Calculated properties

Calculations on Se2Si [P-3m1] (lattice fixed to that of SiS2) with rVV10 yield an elastic stiffness c44 of 19.64 GPa and a Poisson's ratio (Voigt–Reuss–Hill average) of 0.307.
Calculations on C8H20Cl4Se2Sn [P21/c] with HSE06+D3(BJ) yield a theoretical bandgap energy of 3.70 eV.
With PET-OMat-S+D3(BJ) (machine-learned potential), we obtain for C8H18N2O4 [C2/m] (under an applied pressure of 4.5 GPa) a V/N of 6.8 Å^3/atom. In experiments on C8H18N2O4 (C2/m) at ambient pressure, the volume is 8.38 Å³/atom (298 K, diffraction).
Calculations on 1T-MoS2 [P-3m1] with PBEsol+DMFT yield a largest long-lived d-shell local moment in the paramagnetic state of 0.116 μ_B, a maximum instantaneous local moment of a d shell of 1.769 μ_B and a quasiparticle mass enhancement factor m*/m_b of 1.093.
With SevenNet-0 (machine-learned potential), we obtain for InMnRh2 [P4/mmm] (-1% (001) biaxial strain) (remark: without LO-TO splitting) a top zone-centre optical mode of 211 cm-1.
Calculations on Co5Ir2Ru3 [P3m1] with DFT-PBEsol yield an a-axis length of 2.634 Å, a c-axis length of 20.35 Å, a theoretical density of 13.34 g/cm³ and a nearest-neighbor distance averaged over all atoms of 2.496 Å.
With DFT-r2SCAN, we obtain for Hf2N4NbV [P-1] (P-1 ordered phase, 80% dissimilar pairs) a theoretical bandgap energy of 0.00 eV.
With PBEsol+DMFT, we obtain for HfGa2-type Al2Ti (under an applied pressure of 15 GPa) a largest long-lived d-shell local moment in the paramagnetic state of 0.093 μ_B, a maximum instantaneous local moment of a d shell of 1.652 μ_B and a quasiparticle mass enhancement factor m*/m_b of 1.130.